Computed values

Within GGA-PBEsol, tetragonal MgCd3Te4 (space group I-42m, #121) is found to have an atomic volume of 34.0 Å^3/atom.
NaBO2 (space group I-42d) was studied in PET-MAD-S 1.6 (machine-learned potential), where its atomic volume equals 8.4 Å^3/atom. Measurements on NaBO2 (R-3c) find a volume of 11.08 Å³/atom (diffraction).
Within GGA-PBEsol, orthorhombic BaAg2NbS4 (space group I222, #23) is found to have an atomic volume of 23.4 Å^3/atom.
Within LDA, tetragonal YNi2GeAs (space group I4mm, #107) is found to have an atomic volume of 15.2 Å^3/atom.
CsRbBr4 (space group C2/m) was studied in r²SCAN, where its atomic volume equals 44.2 Å^3/atom.
Within LDA, hexagonal V4GeSiN2 (space group P-6m2, #187) is found to have an atomic volume of 11.0 Å^3/atom.
Within SCAN+rVV10, In2ZnSnN4 (space group Pm) is found to have an atomic volume of 14.5 Å^3/atom.
Within HSE, tetragonal Ti2CuPd5 (space group I4/mmm, #139) is found to have an atomic volume of 14.7 Å^3/atom.
tetragonal NaAgAl2S4 (space group I-4, #82) ((001) plane strained biaxially by +2%) was studied in HISS, where its atomic volume equals 22.0 Å^3/atom.
monoclinic Rb2NaInBr4 (space group P2/m, #10) was studied in GGA-PBEsol, where its atomic volume equals 35.2 Å^3/atom.
MnP-type PtGe ((001) plane strained biaxially by +3%) was studied in PET-OMat-S (machine-learned potential), where its atomic volume equals 17.3 Å^3/atom. Experimentally, unstrained PtGe (Pnma) has a volume of 16.08 Å³/atom (diffraction).
Ba4SeSH4 (space group Cmmm) was studied in B1WC, where its atomic volume equals 22.5 Å^3/atom.